| formula | symmetry | system | method | remark | result | lab value |
|---|---|---|---|---|---|---|
| VWO5 | Pmn21 | +2.4% biaxial strain in the (001) plane | WC | - | maximum local spin moment 0.560 Bohr magnetons | - |
| Mn₂BiCl | P4mm | - | TPSS | - | maximum local spin moment 3.571 Bohr magnetons | - |
| LiCaSn₂ | F4̄3m | - | PET-MAD-S 1.6 (machine-learned potential) | - | V/N 26.2 Å^3/atom | - |
| K₂Co₃Ge₅O₁₄ | P1̄ | - | PBE+U | - | maximum local spin moment 2.720 Bohr magnetons | - |
| ordered Ta₀.₂₅Nb₀.₇₅Bi | Pmm2 | - | LAK | - | V/N 24.1 Å^3/atom | - |
| ordered Ge₀.₅Si₂.₅N₄ | Pm | -1.5% uniaxial deformation along [010] | GFN1-xTB (tight binding) | - | V/N 11.5 Å^3/atom | - |
| In2GaAlSe6 | P-6m2 | - | PBEsol | - | V/N 24.3 Å^3/atom | - |
| MoAg | Cmmm | -2.4% uniaxial deformation along [100] | MACE-MPA-0 (machine-learned potential) | - | energy difference ΔE with respect to the unstrained lattice 0.716 meV per atom; axial stress under uniaxial loading (tensile positive) -0.513 GPa | - |
| AlB2-type CrB₂ | - | - | PET-OMat-S (machine-learned potential) | - | V/N 7.6 Å^3/atom | volume 7.82 Å³/atom (diffraction) |
| CsRbAg₄I₆ | Amm2 | +1.2% uniaxial deformation along [010] | PBEsol | - | maximum first-shell I–neighbour separation r_max 2.922 Å; ⟨ε_⊥⟩ -0.401 % | - |
| InB₂Sb₃ | P3m1 | external pressure of 1.5 GPa | PET-MAD-S 1.6 (machine-learned potential) | - | V/N 22.3 Å^3/atom | - |
| TaSnSe4 | P2/m | +3% uniaxial strain along [001] | LDA | doubtful: it includes the strain energy of another functional's geometry | energy difference ΔE with respect to the unstrained lattice 7.849 meV per atom | - |
| Mg₃SnO₄ | Cm | - | PBEsol | - | mean distance between the tin site and the 5 closest atoms 2.359 Å | - |
| LaYAl2O6 | R32 | -1.6% uniaxial strain along [0001] | PBE | - | V/N 10.7 Å^3/atom | - |
| lisitsynite (KBSi₂O₆) | - | external pressure of 1.5 GPa | PBEsol | - | m_e* 0.52 m_e | - |
| La3Zr3In2C2 | P-4m2 | - | r2SCAN | - | density of states within about 0.2 eV of the Fermi energy 0.522 states/eV per atom | - |
| TiIn | R3̄m | - | PBEsol | doubtful: it includes the strain energy of another functional's geometry | E_form -0.03 eV per atom | - |
| GeGa₃SbS₇ | P3m1 | - | rVV10 | - | density of states within about 0.4 eV of the Fermi energy 0.114 states/eV per atom | - |
| ordered InP₀.₂₅As₀.₇₅ | R3m | - | PBEsol | - | Hill-averaged shear modulus G_H 27.68 GPa; modulus of elasticity (Hill average) 71.66 GPa; stiffness matrix element C11 100.9 GPa; stiffness matrix element C12 39.79 GPa; stiffness matrix element C13 33.28 GPa; stiffness matrix element C33 107.8 GPa | - |
| ordered W₀.₅Mo₀.₅O₃ | Cmcm | Cmcm-ordered, unlike-pair fraction 67% | PBE | - | calculated band-gap energy 0.22 eV | - |
| Mo2Co2NiSi4 | P3m1 | +1.5% biaxial strain in the (0001) plane | PET-MAD-S 1.6 (machine-learned potential) | - | V/N 13.9 Å^3/atom | - |
| Ti₃Cu₂Al₂ | I4mm | -4.5% isotropic strain within the (001) plane | EAM (force field) | doubtful: it relaxed to a cell whose proportions differ from the given one's by over 8% | energy difference ΔE with respect to the unstrained lattice 18.70 meV per atom; average in-plane stress (σ_xx + σ_yy)/2 (tensile > 0) -4.891 GPa | - |
| In₃Al₂As₂Sb₃ | Imm2 | - | PBE | - | maximum first-shell As–neighbour separation r_max 2.703 Å | - |
| Ru₂VN₃ | P6̄ | - | PET-OMat-S (machine-learned potential) | - | V/N 10.3 Å^3/atom | - |